Crystal, Symmetry, Case, Method, Remark, Result, experiment
AlAs, -, 4.5 GPa, DFT-PBEsol, without LO-TO splitting, highest Γ-point phonon frequency 377 1/cm, "AlAs (zinc blende, F-43m) at ambient pressure: highest zone-centre phonon 363 cm⁻¹ (Raman)"
YRhC2, C2, -, DFT-r2SCAN, -, density of states within about 0.4 eV of the Fermi energy 0.203 states/eV per atom, -
IrPdZnGa, F-43m, -, MACE-MPA-0 (machine-learned potential), -, volume per atom 14.3 Å3/atom, -
Ga3Al3As4Sb2, Cm, -, PET-OMat-S (machine-learned potential), -, heat of formation -0.28 eV/atom, -
rock-salt ZrN, -, uniaxial strain ε = -1.5% along [111], DFT-r2SCAN, -, phonon contribution to the basal-plane electrical resistivity at 300 K 14.18 micro-ohm cm; c-axis electron-phonon resistivity at 300 K 14.14 micro-ohm cm; electron-phonon coupling constant λ 0.824; average distance an electron travels between collisions at 300 K 4.927 nm, "unstrained ZrN (Fm-3m): electron–phonon coupling constant 0.67; unstrained ZrN (fcc, Fm-3m): resistivity 21 μΩ cm"
Sn2GeSi5, P3m1, -, DFT-PBEsol, -, incompressibility 71 GPa, -
beta-TaNO, -, +0.8% biaxial strain parallel to (010), DFT-HSE06, -, theoretical band gap 3.13 eV, unstrained TaNO (P21/c): band gap 2.5 eV (approximate value)
CdTe, -, uniaxial strain ε = -1.6% along [110], MACE-MPA-0 (machine-learned potential), -, volume per atom 36.6 Å3/atom, unstrained CdTe (F-43m): volume 34.01 Å³/atom (diffraction)
Ti2RhPtGa2, P-6m2, +0.8% biaxial strain parallel to (0001), DFT-r2SCAN, -, "density of states within about 0.2 eV of the Fermi energy 0.548 states/eV per atom; strain energy 2.167 meV/atom; average in-plane normal stress (+ tensile, − compressive) 2.814 GPa", -
NiSi2, Fm-3m, +1% biaxial strain parallel to (001), GFN1-xTB (tight binding), -, volume per atom 15.0 Å3/atom, unstrained NiSi2 (Fm-3m): volume 13.17 Å³/atom (diffraction)
Li4SrAs2, R-3m, -, DFT-PBEsol, -, Debye characteristic temperature from elastic data 391.8 K, -
Zn3Cd2In2S8, F222, -3.6% biaxial strain parallel to (001), DFT-HSE06, without LO-TO splitting, highest Γ-point phonon frequency 347 1/cm, -
ZrSn3S6Te2, P3m1, -, optPBE-vdW, -, heat of formation -0.63 eV/atom, -
CaZrPbO5, P-1, -1.2% uniaxial strain along [100], DFT-r2SCAN, -, "lowest ω_opt(Γ) (< 0 if imaginary) 58.75 1/cm; relative permittivity εr (electronic contribution, averaged over directions) 4.755; long-wavelength refractive index n∞ averaged over polarisation directions 2.181", -
RbAgSi2, P4/mmm, -, SevenNet-0 (machine-learned potential), doubtful: it relaxed to a cell whose proportions differ from the given one's by over 8%, elastic stiffness constant C11 10.70 GPa; elastic stiffness constant C12 13.74 GPa; elastic stiffness constant C13 6.82 GPa; elastic stiffness constant C33 198.1 GPa; elastic stiffness constant C44 -4.63 GPa, -
InN, F-43m, "+2% uniaxial strain along [110], other dimensions held", DFT-HSE06, -, theoretical min. direct gap 0.375 eV, "unstrained InN (zincblende, F-43m): band gap 0.61 eV (direct)"